Task: estimate the r²SCAN result for In3Al4AsBi6 [R3m, #160] ([0001] axis strained uniaxially by -0.8%).
Answer: a 4.560 Å, cell parameter along the c axis 77.57 Å, density 6.352 g/cm³, mean nearest-neighbor separation 2.747 Å, shortest Al–neighbor distance in the first coordination shell 2.736 Å and longest center-to-vertex distance in the Al coordination polyhedron 2.774 Å

Q: What does GGA-PBEsol give for Al3NP2 [P3m1] (remark: without LO-TO splitting)?
A: The ω_max(Γ) is 667 cm-1.

Q: What does HSE give for Au4Si [I-42m]?
A: The density of states within about 0.2 eV of the Fermi energy is 0.083 states/eV per atom.

Q: What does GW (G0W0@HSE06) give for MgSn2ZnO4 [Imm2, #44]?
A: The theoretical band gap Eg is 3.05 eV.

Task: estimate the BEEF-vdW result for Sc2Ni4AlSi3 [P-4m2, #115] (keeping the Y2Ni4AlSi3 lattice).
Answer: density of states within about 0.2 eV of the Fermi energy 0.593 states/eV per atom

Task: estimate the rev-vdW-DF2 result for VMo2PtTe8 [P2/m].
Answer: atomic volume 25.9 Å3/atom

Task: estimate the HSE result for YGa3Al2N6 [C222, #21].
Answer: theoretical band gap Eg 3.33 eV

Q: What does GW (G0W0@HSE06) give for Li8SnPbO8 [Amm2, #38]?
A: The theoretical minimum direct band gap is 4.716 eV.

Task: estimate the SCAN+rVV10 result for Cs2Eu2AsSb [P4mm, #99].
Answer: magnetization M 2.33 μB/atom

Task: estimate the GGA-PBEsol result for La2PO2 [I4/mmm, #139].
Answer: density of states within about 0.2 eV of the Fermi energy 0.268 states/eV per atom

Q: What does CHGNet 0.3.0 (machine-learned potential) give for hexagonal ZrO [P-62m] (at 20 GPa) (remark: doubtful: it relaxed to a cell whose proportions differ from the given one's by over 8%)?
A: The atomic volume is 11.5 Å3/atom.
Measurements on ZrO (Fm-3m) at ambient pressure find a volume of 12.33 Å³/atom (diffraction).

Task: estimate the HSE result for HfZrRuCo [F-43m, #216].
Answer: atomic volume 16.9 Å3/atom

Q: What does HSE give for RbKH2S2O6 [P1] (+3% uniaxial strain along [001])?
A: The theoretical minimum direct band gap is 6.503 eV, the elastic strain energy is 0.476 meV/atom and the stress along the uniaxial loading direction (positive for tension) is 0.527 GPa.

Task: estimate the SCAN result for Na2H4InO4Cl [P4/nmm, #129] (remark: doubtful).
Answer: harmonic average of the effective mass of holes over crystal directions 5.821 m_e

Q: What does r²SCAN give for MoGeO4 [Pmmm, #47]?
A: The magnetization M is 0.21 μB/atom.

Task: estimate the SevenNet-l3i5 (machine-learned potential) result for Ni2Cu5 [C2/c].
Answer: incompressibility 163 GPa

Q: What does optB86b-vdW give for palladium silicide [Fm-3m, #225]?
A: The theoretical band gap Eg is 0.00 eV.
Experiment gives Pd2Si (P-62m) a band gap of 0 eV (a metal, no gap).

Task: estimate the r2SCAN0 result for PdZnC4N4 [P4_2/mcm, #132] (pressurized to 3 GPa).
Answer: theoretical band gap Eg 6.41 eV

Q: What does GGA-PBEsol give for Mo4AlSn [I422, #97]?
A: The incompressibility is 175 GPa.

Q: What does AM05 give for TiGa2 [Cmmm, #65] ([010] axis strained uniaxially by -2.4%)?
A: The density of states within about 0.2 eV of the Fermi energy is 0.378 states/eV per atom.

Q: What does rMS-RPBEl give for GaAl5SbAs5 [Pmm2, #25] (+4.5% shear, axes [100] and [010])?
A: The harmonic average of the effective mass of holes over crystal directions is 0.249 m_e, the elastic strain energy is 4.577 meV/atom and the shearing stress (τ) is 1.306 GPa.

Q: What does BKS (force field) give for silica [Ia-3d, #230] ((111)-plane biaxial strain: +1.5%)?
A: The atomic volume is 17.9 Å3/atom.
When unstrained SiO2 (P3221) is measured, the volume is 12.56 Å³/atom (diffraction).

Task: estimate the GGA-PBEsol result for EuPtAl2 [R-3m, #166].
Answer: ΔE (vs. Cmcm phase) 107.0 meV/atom, Poisson's ratio (Hill) 0.242, polycrystalline longitudinal elastic wave velocity vl 3.994 km/s, isotropic aggregate VS 2.332 km/s and elastic-constant Debye temperature TD 279.9 K

Task: estimate the GGA-PBEsol result for SrCuS2 [P4/mmm, #123].
Answer: incompressibility 63 GPa